Calculations on Ba3 Nb2 O9 Sr1 (No. 194) with r2SCAN yield a volume of 16.6 Å³ per atom. Experiment gives Ba3 Nb2 O9 Sr1 (P63/mmc) a volume of 16.33 Å³/atom (diffraction). With r2SCAN+rVV10, we obtain for O3 Pd1 S1 (No. 11) a volume of 13.9 Å³ per atom. With r2SCAN, we obtain for Ta3 Ti2 W1 (No. 2) a volume of 17.3 Å³ per atom. With r2SCAN+rVV10, we obtain for Sc6ZnTe2 (P-62m) a volume of 22.1 Å³ per atom. With r2SCAN, we obtain for RbC4O4N3H2 (No. 2) a volume of 12.1 Å³ per atom. Calculations on Cs2 Se4 Si1 (No. 12) with r2SCAN+rVV10 yield a volume of 35.0 Å³ per atom. Experiment gives it a volume of 35.12 Å³/atom (298 K, diffraction). Calculations on Au1 Pb1 Sm1 (No. 186) with r2SCAN yield a volume of 25.5 Å³ per atom. Calculations on Cu2 Sc1 Te3 (No. 12) with r2SCAN+rVV10 yield a volume of 24.7 Å³ per atom. With r2SCAN, we obtain for La1 O4 U1 (No. 70) a volume of 14.2 Å³ per atom. With r2SCAN, we obtain for Al2 Ge1 Zr1 (No. 123) a volume of 17.3 Å³ per atom. Calculations on PtTe2 (P-3m1) with r2SCAN+rVV10 yield a volume of 25.0 Å³ per atom. In the lab, it shows a volume of 24.43 Å³/atom (diffraction). With r2SCAN+rVV10, we obtain for Ba2 La2 Se5 (No. 64) a volume of 30.2 Å³ per atom. With r2SCAN, we obtain for Co1 Nb1 O8 Sr4 (No. 65) a volume of 13.4 Å³ per atom. With r2SCAN+rVV10, we obtain for CaSn3 (Pm-3m) a volume of 26.2 Å³ per atom. In the lab, CaSn3 (Pm-3m) shows a volume of 26.49 Å³/atom (diffraction). Calculations on C3 Ca2 Na2 O9 (No. 38) with r2SCAN+rVV10 yield a volume of 11.8 Å³ per atom. Experimentally, it has a volume of 12.26 Å³/atom (293 K, diffraction). Calculations on Ta3V7Si6 (P-62m) with PBEsol yield a volume of 13.7 Å³ per atom. With r2SCAN+U, we obtain for Ag2 Cu1 Fe1 O4 (No. 10) a volume of 12.1 Å³ per atom. With r2SCAN, we obtain for Sc4GeS3 (I4/mmm) a volume of 18.5 Å³ per atom. With r2SCAN, we obtain for N4 Ta1 Ti3 (No. 221) a volume of 9.8 Å³ per atom. With HSEsol, we obtain for Al8 In3 Sb12 Y1 (No. 1) a volume of 30.9 Å³ per atom. With r2SCAN, we obtain for Cd1 Cu1 In1 (No. 69) a volume of 18.8 Å³ per atom. Calculations on Ga2 S2 Te1 (No. 109) with r2SCAN yield a volume of 26.1 Å³ per atom. Calculations on Ag4 O4 S1 Te1 (No. 198) with r2SCAN yield a volume of 16.7 Å³ per atom. Calculations on Y2ThC2 (P-3m1) with vdW-DF3-opt2 yield a volume of 21.5 Å³ per atom. Calculations on F6 Pd1 Sn1 (No. 148) with r2SCAN+rVV10 yield a volume of 13.5 Å³ per atom. With r2SCAN+U, we obtain for Ca1 O5 V3 (No. 11) a volume of 10.6 Å³ per atom. With LDA, we obtain for C2 Ta1 Ti2 (No. 15) a volume of 11.9 Å³ per atom. With r2SCAN, we obtain for K2 Na5 (No. 15) a volume of 47.5 Å³ per atom. Calculations on Be6 Ca1 Cd23 Se30 (No. 1) with HSEsol yield a volume of 25.3 Å³ per atom. Calculations on Mn1 Nb3 Se8 (No. 194) with r2SCAN+rVV10 yield a volume of 21.8 Å³ per atom. Calculations on orthorhombic InS (No. 58) with r2SCAN+rVV10 yield a volume of 23.9 Å³ per atom. In experiments on it, the volume is 23.29 Å³/atom (diffraction). With r2SCAN, we obtain for Bi1 Ca1 O3 (No. 14) a volume of 14.4 Å³ per atom.